Calculated properties

When the (11-20) surface of NiAs-type ZrTe (P63/mmc) (3.7 Å film) is calculated with PBEsol, the calculated band gap Eg is 0.0 eV.

As measured, GaS (phase not stated) has a band gap of 2.5 eV (indirect, bulk). When GaS (P63mc) is calculated with HSE06@PBE, the calculated band gap Eg is 2.3 eV.

Experiment gives WO3 (hexagonal, P6/mmm) an optical gap of 3.17 eV (nanostructure, hydrothermal nanosheet film grown with 20% ethanol, UV-Vis Tauc plot). When hexagonal tungsten trioxide(112̄0) surface (P6/mmm) (thickness t = 12.3 Å) is calculated with HSEsol, the calculated band gap Eg is 1.3 eV.

We ran PBE on rhenium ditelluride(001) surface (Pa3̄) (thickness t = 6.5 Å) and found that its calculated band gap Eg is 0.0 eV.

We ran GLLB-SC on a (001) film of magnesium oxide (thickness: approx. 8 Å) and found that its calculated band gap Eg is 8.0 eV.

When perovskite potassium magnesium fluoride (Pm3̄m) is calculated with GW (G0W0 from PBE), the calculated band gap Eg is 11.3 eV.

When BaSrZrSnO6 (I-4) is calculated with PBE0@PBE, the calculated band gap Eg is 6.7 eV.

When Al3Ga5Te2Se2S4 (P1) is calculated with LDA, the calculated band gap Eg is 1.3 eV.

As measured, bulk GaN (F-43m) has a band gap of 3.28 eV. We ran HSE06@PBE on cubic gallium nitride(110) surface (thickness t = 9.5 Å) and found that its calculated band gap Eg is 2.8 eV.

When GeS (Pnma) is measured, the band gap is 1.6 eV (nanostructure, 60 layers, absorption edge). We ran PBE0@PBE on a sheet of α-germanium monosulfide (2-layer) and found that its calculated band gap Eg is 2.8 eV.

As measured, bulk Sb2SeTe2 (R-3m) has a band gap of 0.34 eV (296 K, optical transmission). We ran HSE03 on a sheet of tetradymite-type Sb₂SeTe₂ (2-layer) and found that its calculated band gap Eg is 0.5 eV.

When ordered InBr₀.₅Cl₀.₅ (Pm) is calculated with r2SCAN, the calculated band gap Eg is 1.3 eV.